| crystal | space group | case | functional | calculated E_gap [eV] | measured |
|---|---|---|---|---|---|
| triclinic C6H6N4O2 | P-1, No. 2 | (100) biaxial strain, ε = +1% | r2SCAN+D3(BJ) | 2.67 | - |
| cubic CaNiO3 | Pm-3m, No. 221 | - | PBEsol | 0.00 | - |
| K2TaCl6 | Fm-3m | -0.5% biaxial strain in the (110) plane | LDA | 0.00 | - |
| rhombohedral Mg3Cu2In2 | R-3m, No. 166 | - | HSE06 | 0.00 | - |
| tetragonal YTiPt6 | P4/mmm, No. 123 | sheared by +1.12% between the [110] and [001] axes | HSE03 | 0.00 | - |
| orthorhombic In2Al3P3S3 | Pmm2, No. 25 | - | AM05 | 1.33 | - |
| hexagonal Zr3Ir2RhGa3 | P-62m, No. 189 | - | r2SCAN+SOC | 0.00 | - |
| triclinic C18H4Cl4As4S4 | P-1, No. 2 | 1 GPa | r2SCAN+D3(BJ)-ATM | 0.91 | - |
| tetragonal CuAlOSe | P4/nmm, No. 129 | - | HSE06 | 0.00 | - |
| stannite Cu2ZnSnSe4 | - | - | r2SCAN | 0.00 | Cu2ZnSnSe4 (kesterite, I-4): band gap 1.0 eV (approximate value) |
| rhombohedral H4PbPCl3 | R3, No. 146 | - | HSE06 | 2.68 | - |
| trigonal TiWS2Se2 | P-3m1, No. 164 | +1% biaxial (0001) strain at constant perpendicular cell length | HISS | 0.00 | - |
| tetragonal Sr2CuGaO3S | P4/nmm, No. 129 | sheared by +5.4% between the [001] and [110] axes | HSE06 | 2.02 | unstrained Sr2CuGaO3S (P4/nmm): band gap 2.43 eV (powder, diffuse reflectance) |
| orthorhombic Si3GeC4 | Amm2, No. 38 | 3 GPa | HSE06 | 2.85 | - |
| triclinic C30H36Br2N2O4 | P-1, No. 2 | 1.5 GPa | HISS | 2.18 | - |
| delta-GaSe | P63mc | +2.4% uniaxial strain along [1-100] | HSE06+D3 | 1.66 | GaSe (P63mc): band gap 3.5 eV (film, 1 layer, 77 K, scanning tunnelling spectroscopy) |